When cubic Laves phase TaBe2 (under 9 GPa) is calculated with PW91, the DOS near EF (about ±0.2 eV) is 0.653 states/eV per atom.

We ran PW91 on MoWTaTi (space group Cmm2, No. 35) (-1.6% biaxial strain parallel to (010)) and found that its DOS near EF (about ±0.2 eV) is 1.014 states/eV per atom.

We ran PBE+SOC on rock-salt niobium mononitride and found that its DOS near EF (about ±0.2 eV) is 0.525 states/eV per atom and its average vF is 7.910 10⁵ m/s.

We ran PBE on Heusler InMnNi2 and found that its DOS near EF (about ±0.2 eV) is 0.697 states/eV per atom, its average vF is 4.606 10⁵ m/s, its spin polarization near the Fermi level is -34.72 % and its maximum local spin moment is 3.534 μ_B. As measured, it has an ordered moment of 3.7 μB (for Mn, 15 K, XMCD).

We ran PBEsol on AlNiCu2 (space group F-43m, No. 216) (fixed Cu2NiSn cell) and found that its DOS near EF (about ±0.2 eV) is 0.472 states/eV per atom, its average vF is 7.361 10⁵ m/s and its maximum local spin moment is 0.000 μ_B.

When WHfC2 (space group P4/mmm, No. 123) is calculated with PBE+SOC, the DOS near EF (about ±0.2 eV) is 0.358 states/eV per atom and the average vF is 7.488 10⁵ m/s.

When rock-salt zirconium monocarbide (+0.8% biaxial strain parallel to (110)) is calculated with PW91, the DOS near EF (about ±0.2 eV) is 0.155 states/eV per atom and the average vF is 5.517 10⁵ m/s.

We ran SCAN on hexagonal CoMnSi (fixed MnCoGe cell) and found that its DOS near EF (about ±0.2 eV) is 0.564 states/eV per atom, its spin polarization near the Fermi level is -9.14 % and its maximum local spin moment is 3.425 μ_B. Experimentally, unstrained CoMnSi (Pnma) has an ordered moment of 2.2 μB (powder, for Mn, neutron diffraction).

We ran PBE on TiTaAl2 (space group Pmmm) (at 1.5 GPa) and found that its DOS near EF (about ±0.2 eV) is 0.646 states/eV per atom and its average vF is 4.107 10⁵ m/s.

We ran PBEsol on V2CSi (space group R-3m, No. 166) (+0.75% biaxial strain parallel to (0001)) (remark: doubtful: the average over energy may be far from the value at the Fermi level itself, and can even change the other way) and found that its DOS near EF (about ±0.2 eV) is 0.990 states/eV per atom.

We ran PBEsol on Sn4CdS2Te3 (space group I4mm, No. 107) and found that its DOS near EF (about ±0.2 eV) is 0.204 states/eV per atom.

When rock-salt zirconium mononitride is calculated with PBEsol+SOC, the DOS near EF (about ±0.2 eV) is 0.335 states/eV per atom and the average vF is 10.06 10⁵ m/s.